{"compound": "rock-salt VN", "space_group": "Fm-3m", "method": "DFT (PBE)", "bulk modulus B [GPa]": 316, "measured": "VN (B1, Fm-3m): bulk modulus = 268 GPa (film on MgO substrate, may not reflect bulk value)"}
{"compound": "NZr", "space_group": "P6₃/mmc, no. 194", "system": "at the lattice parameters of TaN", "method": "PET-OMAD-S (machine-learned potential)", "shear modulus (VRH average) [GPa]": 156.8, "modulus of elasticity (Hill average) [GPa]": 413.9, "C11 [GPa]": 566.2, "C12 [GPa]": 262.0, "C13 [GPa]": 273.4, "C33 [GPa]": 703.7, "measured": "unstrained NZr (fcc, Fm-3m): Young's modulus = 510 GPa; unstrained NZr (rock salt, Fm-3m): shear modulus = 153 GPa (average shear modulus)"}
{"compound": "anti-NiAs-type NNb", "system": "(101̄0) biaxial strain, ε = -1%", "method": "DFT (PBEsol)", "calculated band gap [eV]": 0.00, "measured": "unstrained NNb (Fm-3m): band gap = 0 eV (a metal, no gap)"}
{"compound": "HfZrO4", "space_group": "P-4m2", "system": "-1.5% biaxial strain in the (001) plane", "method": "MACE-MPA-0 (machine-learned potential)", "remark": "without LO-TO splitting", "top zone-centre optical mode [cm⁻¹]": 662}
{"compound": "N₂NbTa", "space_group": "Imm2, no. 44", "system": "(001) biaxial strain, ε = +1.5%", "method": "DFT (PBEsol)", "lattice parameter along the a axis [Å]": 2.929, "lattice parameter b [Å]": 2.929, "lattice parameter c [Å]": 10.14, "ρ [g/cc]": 11.52, "mean NN distance [Å]": 2.230, "minimum distance from Nb to its nearest neighbors [Å]": 2.235}
{"compound": "orthorhombic PW", "system": "uniaxially strained by +1% along [100], zero transverse strain", "method": "DFT (r2SCAN)", "electronic density of states near the Fermi level (within about 0.2 eV) [states/eV per atom]": 0.386}
{"compound": "β-N₄Si₃", "system": "under 4 GPa pressure", "method": "non-SCC DFTB (tight binding)", "volume per atom [A^3/atom]": 10.3, "measured": "N4Si3 (P63/m) at ambient pressure: volume = 10.40 Å³/atom (295 K, diffraction)"}
{"compound": "Al₂GaSb₃", "space_group": "P3m1, no. 156", "method": "DFT (PBEsol)", "remark": "without LO-TO splitting", "top zone-centre optical mode [cm⁻¹]": 322}